When Mn3Ge (P63/mmc) is measured, the ordered moment is 2.5 μB (for Mn, roughly, at 100 K, by neutron diffraction, on a powder). According to DFT (PBEsol), Mn3Ge (P63/mmc) has a density of states within about 0.2 eV of the Fermi energy of 1.265 states/eV per atom, a spin polarisation near the Fermi level of 51.81 % and a maximum local spin moment of 1.452 μB. At the DFT (r2SCAN) level, MnAlO3 (R-3) (remark: not the ground state) shows a net magnetization of 0.80 μ_B/atom. Experimentally, unstrained Bi2Se2Te (alloy, R-3m) has a band gap of 0.25 eV (ARPES at 10-80 K). At the vdW-DF-cx level, skippenite (Bi2Se2Te) (R-3m) (+4.5% (11-20) biaxial strain) shows a calculated minimum direct band gap of 0.897 eV. At the MACE-MPA-0 (machine-learned potential) level, Ba2PtNiO6 (Fm-3m) shows a lowest optical-branch frequency at the BZ center (negative for an imaginary mode) of 76.34 cm-1. According to r²SCAN+D3(BJ), Al2PAs (R-3m) has a calculated minimum direct band gap of 0.874 eV. According to PET-OMAD-S+D3(BJ) (machine-learned potential), Cu2MgI4 (Cmmm) has a lowest optical-branch frequency at the BZ center (negative for an imaginary mode) of 12.31 cm-1. At the CHGNet 0.3.0 (machine-learned potential) level, SrMoF6 (R-3) shows a mean atomic volume of 20.8 A^3/atom. According to hybrid DFT (HSE06), Cd4S2SeTe (P-4m2) has a calculated minimum direct band gap of 1.381 eV. According to vdW-DF, In3Te4 (R-3m) has a density of states within about 0.2 eV of the Fermi energy of 0.205 states/eV per atom. According to optB88-vdW, MgHg4S5 (P3m1) (P3m1-ordered, unlike-pair fraction 10%) (remark: doubtful: it includes the strain energy of another functional's geometry) has an E_form of -0.62 eV/atom. At the DFT (r2SCAN) level, SbAs3Te6 (P21/m) (+1.2% biaxial strain in the (001) plane) shows a conduction-band effective mass of 0.21 m0. At the HSE06+D3 level, Al2InGaSe2S2 (Cm) (Cm-ordered, unlike-pair fraction 67%) shows a density of 3.688 g cm⁻³, an average nearest-neighbor distance ⟨d_NN⟩ of 2.357 Å, a unit-cell edge length a of 10.28 Å, a b-axis length of 11.25 Å, a unit cell dimension c of 11.22 Å and an angle β between the conventional lattice vectors a and c of 106.6 degrees. According to DFT (r2SCAN), CuPN2 (I-42d) (+1.6% biaxial strain in the (100) plane, other dimensions held) has a conduction-band effective mass of 0.40 m0. At the G0W0+BSE level, CsK2Ag3C6 (C2/m) shows a binding energy of the first direct exciton of 1.064 eV and a refractive index n at 589 nm with electron-hole interaction of 1.870. At the hybrid DFT (HSE06) level, Pb6SSeTe4 (Cm) shows a calculated minimum direct band gap of 1.065 eV. According to PET-OMat-S (machine-learned potential), Ir2Co8NiRu (C2) has an E_form of 0.06 eV/atom. In experiments on MgMnF6 (LiSbF6 type, R-3), the density is 3.39 g/cm³ (X-ray density). According to DFT (PBEsol), MgMnF6 (P312) has a unit-cell edge length a of 4.769 Å, a unit cell dimension c of 4.490 Å, a density of 3.629 g cm⁻³ and an average nearest-neighbor distance ⟨d_NN⟩ of 1.838 Å. At the HISS level, Dy2CuGa (P4/mmm) (remark: not the ground state) shows a density of states within about 0.2 eV of the Fermi energy of 0.489 states/eV per atom, a spin polarisation near the Fermi level of 14.70 % and a maximum local spin moment of 5.088 μB. Experimentally, TiNi (P21/m) has a volume of 13.69 Å³/atom (diffraction). According to PET-OMat-S (machine-learned potential), TiNi (P4/nmm) has a mean atomic volume of 13.6 A^3/atom. According to DFT (r2SCAN), CsBaP (P4/nmm) has an elastic stiffness coefficient c33 of 30.39 GPa, an elastic stiffness coefficient c44 of 2.25 GPa and a Poisson's ratio (Hill) of 0.345. According to hybrid DFT (HSE06), FeAg2CuO4 (P2/m) (+6.75% shear strain between [010] and [001]) (remark: doubtful) has a net magnetization of 0.12 μ_B/atom. According to MACE-MPA-0 (machine-learned potential), AuNiSn (P-62m) has a mean atomic volume of 17.2 A^3/atom. At the DFT (PBEsol) level, Cr2Ga (I4/mcm) shows a reflectivity R(λ = 589 nm) of 61.12 %, a 193 nm refractive index of 2.155 and a k at 193 nm of 2.239. According to mTASK, BaSr3SeTe3 (Amm2) (under biaxial strain of +2% in the (010) plane, other dimensions fixed) (remark: doubtful) has a conduction-band effective mass of 0.40 m0.